Simulation summary

According to r2SCAN meta-GGA, beryllium (Be) (P42/mnm) has a density of states within about 0.2 eV of the Fermi level of 0.085 states/eV per atom and an energy relative to the bcc structure of -46.74 meV/atom.
In the lab, InGaS3 (P61) shows a band gap of 2.73 eV (imaging spectroscopic ellipsometry). At the PBE+D3(BJ) level, InGaS3 (Cm) shows a calculated band gap of 1.08 eV.
Experimentally, Na2Cu2TeO6 (C2/m) has a = 5.706, b = 8.675, c = 5.938 Å (single crystal, single-crystal X-ray diffraction, on the paper's own axes). According to DFT (PBEsol), Na2Cu2TeO6 (C2/m) (uniaxially strained by +0.5% along [001]) has a lattice constant a of 5.803 Å, a lattice constant b of 8.645 Å, a lattice constant c of 6.016 Å, a density of 4.809 g/cm³, a mean distance to the nearest neighbour of 2.011 Å and a shortest distance from Cu to its first shell of neighbours of 1.957 Å.
Experiment gives MnO (Fm-3m) an ordered moment of 4.892 μB (rocksalt with rhombohedral distortion below the Neel temperature, for Mn). According to PBE+U, rock-salt manganese(II) oxide (Fm-3m) (remark: not the ground state) has a largest spin moment on one atom of 4.493 μB.
At the r2SCAN meta-GGA level, GeSi3O8 (C2) (uniaxially strained by +0.8% along [010]) shows a mean electron effective mass of 0.58 m_e.
According to DFT (PBEsol), bismuth niobate (BiNbO4) (Cmmm) has a mean electron effective mass of 0.52 m_e.
When Sn3N4 (γ, spinel, Fd-3m) is measured, the bulk modulus is 149 GPa (equation of state). At the PET-OMat-S (machine-learned potential) level, Sn3N4 (P31c) shows a bulk modulus of 122 GPa.
In the lab, unstrained AlN (P63mc) shows a volume of 10.43 Å³/atom (diffraction). At the PBEsol+D3(BJ) level, zinc-blende aluminum nitride (uniaxially strained by -0.75% along [111]) shows a volume of 10.3 Å³/atom.
According to PBE+U, Li2FeHfF8 (I-4) has a net magnetic moment of 0.33 μB/atom.
According to SevenNet-0 (machine-learned potential), MnVAs2Br2 (Pm) (under 1 GPa) (remark: doubtful: it relaxed to a cell whose proportions differ from the given one's by over 8%) has a volume of 20.0 Å³/atom.
According to DFT (PBE), PbSbAsO6 (P312) has a mean electron effective mass of 0.37 m_e.
Experimentally, KH (Fm-3m) has a refractive index of 1.453 (cubic, at 589 nm). According to DFT (PBEsol), B1 potassium hydride has a mean electronic relative permittivity of 2.854, a long-wavelength refractive index (mean over directions) of 1.689 and a birefringence (extraordinary less ordinary index) of 0.000.